DFT results

| formula | space group | case | functional | remark | result | experiment |
|---|---|---|---|---|---|---|
| RbBO$_2$ (rubidium metaborate) | R-3c | - | revPBE | - | lattice parameter a 13.484 Å; lattice parameter c 8.407 Å | a = 13.21, c = 7.78 Å |
| Ba$_2$YGaTe$_5$ | Cmc2$_1$ | - | vdW-DF-cx | - | lattice parameter a 4.454 Å; b-axis length 19.962 Å; lattice parameter c 13.908 Å | a = 4.441, b = 20.035, c = 14.053 Å (153 K, diffraction, on the paper's own axes) |
| zircon-type holmium orthovanadate | - | - | PBE+D3 | - | elastic tensor component C$_{33}$ 310 GPa; elastic tensor component C$_{44}$ 46.3 GPa; elastic tensor component C$_{66}$ 18.1 GPa | C33 310.5 GPa, C44 48.5 GPa, C66 16.1 GPa |
| half-Heusler titanium cobalt antimonide | F-43m | - | rVV10 | - | calculated band gap 1.1 eV | - |
| HgCl$_2$ (mercuric chloride) | Pnma | geometry optimized at the r²SCAN+rVV10 level | QSGW | - | calculated smallest direct gap 6.08 eV | band gap 4.4 eV |
| Rh2VSn | I4/mmm | - | RPBE | - | atomic volume 16 Å3/atom | volume 15.04 Å³/atom (diffraction) |
| Ba$_2$InSbSe$_5$ | Cmc2$_1$ | - | HSE06+D3 | - | formation enthalpy -1.4 eV per atom | - |
| BaFe$_2$Se$_3$ | Pnma | - | vdW-DF2 | - | μ$_{spin}$(Fe) 2.94 Bohr magnetons | ordered moment 2.75 μB (for Fe, 5 K, neutron powder diffraction) |
| CsErZnSe$_3$ | Cmcm | geometry optimized at the r²SCAN+rVV10 level | G₀W₀@PBE | 4f levels left out | calculated smallest direct gap 3.62 eV | optical gap 2.56 eV (for the face normal to the 10.9 Å axis, at an unstated temperature, by optical absorption, on a single crystal) |
| olivine lithium iron phosphate | - | - | DFT (PBE) | - | lattice parameter a 10.406 Å; b-axis length 6.043 Å; lattice parameter c 4.731 Å | a = 10.337, b = 6.011, c = 4.695 Å (olivine, Pnma setting, X-ray powder diffraction, on the paper's own axes) |
| KOH (potassium hydroxide) | P2$_1$/c | - | HSE06 hybrid DFT | - | lattice parameter a 5.888 Å; b-axis length 3.960 Å; lattice parameter c 7.980 Å; angle between the a and c axes 113.91 deg | a = 5.947 Å (77 K, neutron powder diffraction, on the paper's own axes) |
| Cr3Si-type trimolybdenum silicide | - | - | HSE06+D3 | - | lattice parameter a 4.796 Å | a = 4.893 Å (Cr3Si type) |
| CeB$_6$ (cerium hexaboride) | Pm-3m | - | vdW-DF-cx | - | μ$_{spin}$(Ce) 0.67 Bohr magnetons | ordered moment 0.7 μB (CaB6 type, for Ce, 1.3 K) |
| olivine cobalt orthosilicate | - | - | optB86b-vdW | - | formation enthalpy -1.6 eV per atom | formation enthalpy -1406.7 kJ/mol (olivine, 298.15 K) |
| Mn$_3$Al$_2$Si$_3$O$_{12}$ | Ia-3d | - | BLYP | - | G$_{iso}$ 77.4 GPa; E (polycrystalline average) 198 GPa; isotropic Poisson's ratio 0.280; elastic tensor component C$_{11}$ 256 GPa; elastic tensor component C$_{12}$ 97.0 GPa; elastic tensor component C$_{13}$ 97.0 GPa | shear modulus 93.35 GPa (garnet, single crystal, 298 K, Hill average of single-crystal constants, resonance), Poisson's ratio 0.274 (garnet, 298 K, Hill average from single-crystal constants, resonance), C11 309.5 GPa (spessartite, garnet, single crystal, 298 K, 95 mol% spessartite), C12 113.5 GPa (spessartite, garnet, single crystal, 298 K, 95 mol% spessartite) |
| Tl$_3$AsS$_4$ fangite | - | - | HSE06, corrected for spin-orbit coupling | - | calculated smallest direct gap 2.60 eV | band gap 1.8 eV |